Calculations on the (110) facet of gray tin (elemental tin) (d_slab = 6.9 Å, hydrogen termination) with PBE yield a VBM depth below vacuum of 4.62 eV. With r2SCAN, we obtain for In at the Ge position (In_Ge) (site 4 of 5) in Ge5Si2C [P3m1] (x_In = 20%) a D(E) averaged from about 0.4 eV below to about 0.4 eV above E_F of 0.152 states/eV per atom. Experiment gives GaP (F-43m) a formation enthalpy of -102.5 kJ/mol, or -0.5312 eV/atom (cubic, 298 K). Calculations on zinc-blende gallium monophosphide with LAK (remark: doubtful: it includes the strain energy of another functional's geometry) yield a ΔH_f of -0.58 eV atom⁻¹. With LAK, we obtain for the (11-20) facet of Al2AsP [P3m1] (thickness t = 9.9 Å) (remark: doubtful: it includes the strain energy of another functional's geometry) a surface formation energy of 0.88 J/m2. With optB88-vdW, we obtain for Sn3S2Se4 [Cm] a hole effective mass (harmonic mean over directions) of 0.651 m0. Measurements on CuInSe2 (I-42d) find an ionisation energy of 5.65 eV (single crystal, (011) face, photoelectron spectroscopy). With PBEsol+D3, we obtain for the (110) surface of chalcopyrite CuInSe2 [I-42d] (8.3 Å film) a VBM depth below vacuum of 5.06 eV. Calculations on Pb6Se2STe3 [Cm] with r2SCAN yield an average distance d_avg from Se to the 6 nearest atoms of 3.117 Å and an average distance d_avg from S to the 6 nearest atoms of 3.034 Å. Calculations on the (100) facet of Al3In [I4/mmm] (thickness t = 6.3 Å) with r2SCAN yield a D(E) averaged from about 0.2 eV below to about 0.2 eV above E_F of 0.449 states/eV per atom. With PBEsol, we obtain for the (100) facet of CsCuCl2Br [Cmcm] (thickness t = 10.8 Å) (remark: doubtful) a D(E) averaged from about 0.2 eV below to about 0.2 eV above E_F of 0.638 states/eV per atom and a spin polarization near E_F of -81.06 %. With PET-MAD-S 1.6 (machine-learned potential), we obtain for cubic perovskite caesium cadmium fluoride [Pm-3m] an atomic volume of 17.9 Å^3/atom. With PBE, we obtain for the (001) facet of W2MoSi6 [C2/m] (thickness t = 13.4 Å) a work function Φ of 4.03 eV. With LDA, we obtain for the (100) surface of orthorhombic TiNiSi [Pnma] (12.3 Å film) (remark: doubtful: it includes the strain energy of another functional's geometry) a surface formation energy of 3.03 J/m2. With PET-OMAD-S (machine-learned potential), we obtain for a neutral vacant O site (Va_O) in hexagonal mercury monoxide (-0.75% biaxial (0001) strain, 24-atom supercell, Hg-rich conditions) (remark: doubtful: it includes the strain energy of another functional's geometry) an E_form of 0.58 eV. With optB86b-vdW, we obtain for the (110) surface of WGeSi [I4mm] (13.9 Å film) (remark: doubtful: it includes the strain energy of another functional's geometry) a surface formation energy of 2.28 J/m2. With PBEsol, we obtain for the (001) facet of B20 manganese silicide (thickness t = 8.9 Å) a work function Φ of 4.34 eV. With r2SCAN, we obtain for a neutral native Sn interstitial (Sn_i) in Sn4As3 [R-3m] (Sn-rich environment, 28 atoms per supercell) (remark: doubtful) an E_form of 2.19 eV.